With PBEsol, we obtain for wurtzite beryllium oxide (at 3 GPa) a bulk modulus B_0 of 228 GPa. In experiments on BeO (P63mc) at ambient pressure, the bulk modulus is 224.4 GPa (ground-state structure, not zinc-blende).
Calculations on B2 CoAl (Pm-3m) with PBEsol yield a N(E) within ~0.2 eV of E_F of 0.406 states/eV per atom, an average band velocity magnitude at E_F of 2.955 10⁵ m/s, a G_H of 118.7 GPa, a VRH Young's modulus of 295.7 GPa, an elastic constant C11 of 303.3 GPa and an elastic constant C12 of 139.5 GPa. Measurements on it find a Young's modulus of 294 GPa (B2).
With PBEsol, we obtain for MoNbAlC (P-6m2) an intrinsic resistivity at 300 K of 20.5 μΩ·cm.
With r2SCAN, we obtain for WGeSi (P4/nmm) a ΔE_f of -0.08 eV per atom.
With MACE-MPA-0 (machine-learned potential), we obtain for NiCuIn (I4mm) a G_H of 28.20 GPa, a VRH Young's modulus of 78.33 GPa, an elastic constant C11 of 119.3 GPa, an elastic constant C12 of 113.1 GPa, an elastic constant C13 of 106.5 GPa and an elastic constant C33 of 183.9 GPa.
With LDA, we obtain for 6H-SiC (P63mc) (started as P63mc (form 2)) a ΔE_f of -0.27 eV per atom. Experimentally, it has a formation enthalpy of -65.2 kJ/mol, or -0.338 eV/atom (6H, 298 K).
With r2SCAN, we obtain for hcp zirconium (at 2 GPa) an intrinsic resistivity at 300 K of 41.4 μΩ·cm. In the lab, Zr (α, hcp, P63/mmc) at ambient pressure shows a resistivity of 41 μΩ cm (298 K).
Calculations on B2 MgLa (Pm-3m) with r2SCAN yield a volume of 31.4 Å³ per atom. In experiments on it, the volume is 31.17 Å³/atom (diffraction).
With r2SCAN, we obtain for ZrTe (P-6m2) (+1.2% uniaxial strain along [0001]) a unit-cell parameter a of 3.788 angstrom, a unit-cell edge length c of 3.915 angstrom, a calculated density of 7.471 g/cm³, a mean NN distance of 2.935 angstrom, a d_min(Te–first shell) of 2.935 angstrom and a maximum first-shell Te–neighbour separation r_max of 2.935 angstrom. In the lab, unstrained ZrTe (P-6m2) shows a = 3.76, c = 3.86 Å (diffraction).
Calculations on Hf3TiNi4Sn4 (P-43m) with PBEsol yield a calculated density of 9.955 g/cm³, a mean NN distance of 2.587 angstrom, a unit-cell parameter a of 5.997 angstrom, an average distance from Hf to its 4 nearest neighbors of 2.607 angstrom and an average distance from Ti to its 4 nearest neighbors of 2.567 angstrom.
With r2SCAN, we obtain for CsCl-type TiFe (lattice fixed to that of TiRe) (remark: doubtful) a net magnetic moment μ of 0.33 μ_B/atom.
With PET-OMat-S (machine-learned potential), we obtain for TiW3Al2C2 (P3m1) a volume of 13.5 Å³ per atom.